Simulation summary

We ran DFT-r2SCAN on Cu₃Ni₃Zr₂ (space group No. 155) and found that its volume is 13.7 Å³/atom.
When ordered MoS₀.₅Se₁.₅ (space group No. 156) ((0001)-plane biaxial strain: +1.5%) is calculated with r²SCAN+D3(BJ), the strain energy is 6.214 meV/atom and the direction-averaged in-plane stress σip (positive for tension) is 3.437 GPa.
When TaFeSr₂O₆ (space group No. 123) is calculated with DFT-r2SCAN, the D(E) averaged from about 0.2 eV below to about 0.2 eV above EF is 0.144 states/eV per atom, the DOS spin polarization near EF is -67.52 % and the largest local spin magnetic moment μ_spin is 3.995 μ_B.
We ran DFT (LDA) on FeWO4Cl (space group Pmmn) (spins parallel) and found that its volume is 16.0 Å³/atom.
When Li2BaCd2Ge2 (space group R-3m) (-2% uniaxial strain along [1-100]) is calculated with DFT-PBEsol, the unit-cell parameter a is 4.491 Å, the unit cell dimension c is 25.91 Å, the density is 5.664 g/cm³, the ⟨dNN⟩ is 2.784 Å, the min. Cd–1NN distance is 2.658 Å and the maximum first-shell bond length around cadmium is 2.788 Å. In the lab, unstrained Li2BaCd2Ge2 (R-3m) shows a = 4.593, c = 26.119 Å (single crystal, 200 K, single-crystal X-ray diffraction).
When Cu3Au-type Pt₃Ge is calculated with MS-B86bl, the volume is 14.9 Å³/atom.
We ran DFT-PBEsol on monoclinic zirconium oxide (space group No. 14) and found that its volume is 11.6 Å³/atom. Measurements on it find a volume of 11.74 Å³/atom (diffraction).
When CsPbCO₃H (space group No. 187) (pressurized to 1.5 GPa) is calculated with DFT-PBEsol, the hole effective mass (harmonic mean over directions) is 0.145 m_0.
When CrInCs₂Cl₆ (space group No. 225) is calculated with MVS (remark: not the ground state), the hole effective mass (harmonic mean over directions) is 0.229 m_0 and the largest local spin magnetic moment μ_spin is 3.078 μ_B.
When BiAs₃Se₆ (space group No. 11) (+1.5% biaxial (001) strain at constant perpendicular cell length) is calculated with GW (G0W0 from r²SCAN), the calculated minimum direct energy gap is 1.170 eV.
We ran HSE06+D3 on AgCaTeBr (space group No. 166) (in the CaAgTeI lattice) and found that its CBM effective mass is 0.29 m_0.
We ran optB88-vdW on ZnBa₃N₂O (space group No. 123) (remark: doubtful) and found that its hole effective mass (harmonic mean over directions) is 0.599 m_0.
When Ca₆LiNa₂N₃Se₃ (space group No. 12) ((100)-plane biaxial strain: +3%) is calculated with DFT-PBEsol, the volume is 20.3 Å³/atom.
We ran DFT-PBEsol on ordered Sc₀.₆Ga₀.₄N (space group No. 119) ((001)-plane biaxial strain: -1.2%) and found that its hole effective mass (harmonic mean over directions) is 0.992 m_0, its strain energy is 2.182 meV/atom and its direction-averaged in-plane stress σip (positive for tension) is -2.229 GPa.
When Ru5CoNi (space group R3m) is calculated with DFT-PBEsol, the volume is 12.7 Å³/atom.
We ran DFT-r2SCAN on β-cristobalite silicon(IV) oxide (space group No. 122) and found that its polycrystalline shear modulus in the Voigt-Reuss-Hill approximation is 31.41 GPa, its Young's modulus (Voigt–Reuss–Hill average) is 66.76 GPa, its C11 is 89.45 GPa, its C12 is -42.18 GPa and its C13 is 16.21 GPa. When SiO2 (amorphous) is measured, the shear modulus is 32 GPa (293 K) and the Young's modulus is 70 GPa (293 K).